Calculated properties

| Compound | Space group | System | Theory | Result | observed |
|---|---|---|---|---|---|
| W2Se3S | - | sheet, +1.2% biaxial strain in its plane | HSE06@PBE | calculated band gap 2.00 eV | - |
| Hf3TiSe8 | - | sheet, +0.5% uniaxial strain in its plane, at right angles to a shortest lattice vector | PBE | mean distance to the nearest neighbour 2.639 Å; height between the outermost atoms 3.189 Å; shortest distance from Hf to its first shell of neighbours 2.684 Å; longest distance from Hf to its first shell of neighbours 2.689 Å; transverse strain in the plane -0.092 % | - |
| ordered Cd0.5Zn0.5O | P3m1 | +2% biaxial strain in the (0001) plane | PBEsol | lowest optical phonon at the zone centre (negative if imaginary) 69.82 cm⁻¹ | - |
| MgZn2O3 | C2 | - | MACE-MPA-0 (machine-learned potential) | volume 12.3 Å³/atom | - |
| NaSn2As2 | R-3m | +2.4% uniaxial strain along [1-100] | PBEsol | calculated band gap 0.00 eV | unstrained NaSn2As2 (R-3m): band gap 0 eV (metallic, no gap) |
| Y2ScInN4 | P2/m | -2.4% biaxial strain in the (001) plane | PET-OMat-S (machine-learned potential) | volume 13.0 Å³/atom | - |
| Cs2Se3 | Cmc2_1 | on the lattice of Cs2Te3 | PBEsol | transverse speed of sound in a polycrystal 0.973 km/s; elastic Debye temperature 90.69 K | - |
| α-quartz GeO2 | P3_221 | -0.75% biaxial strain in the (11-20) plane | PBE | strain normal to the (11-20) plane 0.560 % | - |